Task: estimate the r2SCAN+D3(BJ)-ATM result for rhombohedral Sn3Ge3N8 (R-3m).
Answer: elastic constant C33 467.2 GPa, elastic constant C44 127.6 GPa, Poisson's ratio (Hill average) 0.226, Vickers hardness (empirical estimate) 21.61 GPa, longitudinal speed of sound in a polycrystal 7.541 km/s and transverse speed of sound in a polycrystal 4.486 km/s

Task: estimate the PET-OMAD-S (machine-learned potential) result for Cu6ZnGe (P-6m2) (+2% uniaxial strain along [0001]).
Answer: volume 12 Å³/atom

Q: What does PET-OMat-S (machine-learned potential) give for rhombohedral NiAgCu4Al2 (R3m) (uniaxially strained by -0.8% along [11-20])?
A: The energy relative to the unstrained cell is 0.102 meV/atom and the uniaxial stress, positive in tension is -0.279 GPa.

Task: estimate the PET-OMat-S (machine-learned potential) result for 10H-ZnS (P6_3mc) ((10-10) in-plane biaxial strain of +3%, no out-of-plane cell relaxation).
Answer: energy relative to the unstrained cell 17.32 meV/atom and mean in-plane stress, positive in tension 4.280 GPa

Task: estimate the AM05 result for an ultrathin sheet of FeCl2 (lattice parameters set to MgCl2 values).
Answer: magnetic moment 1.3 μB/atom

Task: estimate the optB88-vdW result for SrC2-II (C2/c) (uniaxially strained by -3% along [001]).
Answer: uniaxial stress, positive in tension -0.685 GPa

Task: estimate the DFT-PBE result for PbMg3S4 (R3m) (at 4.5 GPa).
Answer: theoretical smallest direct gap 1.656 eV

Task: estimate the DFT-PBEsol result for Au9InSn2 (P2) (+2.4% biaxial strain in the (001) plane) (remark: doubtful).
Answer: energy relative to the unstrained cell 6.050 meV/atom

Task: estimate the HSE06@PBE result for BaO2 (Pnma) (at 3 GPa).
Answer: theoretical smallest direct gap 5.373 eV

Task: estimate the DFT-PBEsol result for orthorhombic Mo7Co (Cmmm).
Answer: magnetic moment 0.2 μB/atom

Q: What does DFT-PBEsol give for trigonal TiTa3Co8 (P3m1) (uniaxial strain ∥ [0001]: +1.5%, transverse dimensions constant)?
A: The density of states within about 0.4 eV of the Fermi level is 1.448 states/eV per atom, the energy relative to the unstrained cell is 3.871 meV/atom and the uniaxial stress, positive in tension is 6.709 GPa.

Q: What does DFT (r2SCAN) give for orthorhombic NaLiSb2Se4 (Pmm2) (uniaxially strained by +1% along [001]) (remark: doubtful)?
A: The electron effective mass is 0.06 m_e.

Q: What does PET-OMat-S (machine-learned potential) give for CrB (Cmcm)?
A: The volume is 8 Å³/atom.
In experiments on it, the volume is 8.55 Å³/atom (diffraction).

Q: What does DFT-PBE give for Sr2HfZrO6 (P4/m)?
A: The theoretical band gap is 3.5 eV.

Q: What does DFT-PBEsol give for Sr2ZrTiO6 (Amm2) (at 8 GPa)?
A: The lattice constant a is 7.848 Å, the lattice constant b is 5.638 Å, the lattice constant c is 5.667 Å, the density is 5.435 g/cm³, the mean distance to the nearest neighbour is 2.053 Å and the shortest distance from Sr to its first shell of neighbours is 2.618 Å.

Q: What does DFT (r2SCAN) give for orthorhombic Cu2AlGaO4 (Imm2)?
A: The theoretical band gap is 1.8 eV.
In the lab, CuAl0.5Ga0.5O2 (alloy, R-3m) shows a band gap of 2.84 eV (optical absorption).

Task: estimate the DFT-PBEsol result for monoclinic Sn3GeO8 (C2/m) (uniaxial strain ∥ [010]: -2.4%, transverse dimensions constant).
Answer: hole mass (harmonic mean over directions) 1.431 m_e, energy relative to the unstrained cell 9.746 meV/atom and uniaxial stress, positive in tension -11.07 GPa

Q: What does hybrid DFT (HSE06) give for tetragonal Hf2ZrTiSe8 (I-42m)?
A: The theoretical smallest direct gap is 1.100 eV.

Q: What does DFT-PBEsol give for η-Hf3N2 (uniaxially strained by -1% along [0001])?
A: The density of states within about 0.2 eV of the Fermi level is 0.316 states/eV per atom.

Q: What does SevenNet-l3i5+D3(BJ) (machine-learned potential) give for trigonal Hf4ZrSe10 (P-3m1)?
A: The volume is 25 Å³/atom.

Q: What does DFT-PBEsol give for Ti2GaAl (Cmmm) (+0.75% biaxial strain in the (100) plane)?
A: The volume is 16 Å³/atom.

Task: estimate the rigid-ion Morse (force field) result for orthorhombic Li2SiO3 (Cmc2_1) (-1.2% biaxial strain parallel to (001)).
Answer: energy relative to the unstrained cell 1.532 meV/atom and mean in-plane stress, positive in tension -2.095 GPa

Q: What does PBE+D2 give for WC-type MoN?
A: The density of states within about 0.2 eV of the Fermi level is 0.542 states/eV per atom and the mean Fermi velocity is 6.320 10⁵ m/s.

Q: What does PBE+D3(BJ) give for monoclinic InSe (C2/m) (uniaxially strained by +1.5% along [010]) (remark: without LO-TO splitting)?
A: The highest zone-center phonon is 211 cm-1.
As measured, unstrained InSe (γ (3R), R3m) has a highest zone-centre phonon of 225 cm⁻¹ (single crystal, A1 nonpolar mode, Raman scattering).

Task: estimate the GW (G0W0 from PBE) result for argutite (GeO2).
Answer: theoretical band gap 3.6 eV
Experimentally, it has a band gap of 4.68 eV (rutile).

Task: estimate the DFT-PBEsol result for monoclinic TaNiGe2Si2 (C2) (at 5 GPa).
Answer: lattice constant a 4.597 Å, lattice constant b 8.262 Å, lattice constant c 4.888 Å, density 8.653 g/cm³, mean distance to the nearest neighbour 2.564 Å and mean distance from the Ta site to its 12 nearest neighbours 2.716 Å

Task: estimate the DFT (LDA) result for hcp Zn (P63/mmc).
Answer: volume 14 Å³/atom
In the lab, Zn (P63/mmc) shows a volume of 15.21 Å³/atom (diffraction).

Q: What does DFT-PBE give for monoclinic Sc3InN4 (P2_1/m) (uniaxially strained by +0.75% along [100])?
A: The volume is 12 Å³/atom.

Task: estimate the r2SCANh result for vacancy-ordered double perovskite Cs2TeCl6 (Fm-3m) (at 1 GPa).
Answer: theoretical band gap 3.3 eV
Measurements on Cs2TeCl6 (Fm-3m) at ambient pressure find an optical gap of 3.15 eV (powder, 300 K, UV-vis absorption).

Q: What does DFT-PBEsol give for cubic CdIn2S4 (Fd-3m) (lattice parameters set to MgIn2S4 values)?
A: The theoretical smallest direct gap is 1.474 eV.
Experiment gives unstrained CdIn2S4 (spinel, Fd-3m) a smallest direct gap of 2.62 eV (300 K, allowed transition, optical).

Q: What does DFT-PBE give for monoclinic InGa2AlO6 (Cm) ((100) in-plane biaxial strain of +1.5%, no out-of-plane cell relaxation)?
A: The theoretical smallest direct gap is 1.947 eV.

Q: What does DFT-PBEsol give for elpasolite Rb2KInF6 (+2.4% biaxial strain parallel to (001))?
A: The electron effective mass is 0.55 m_e.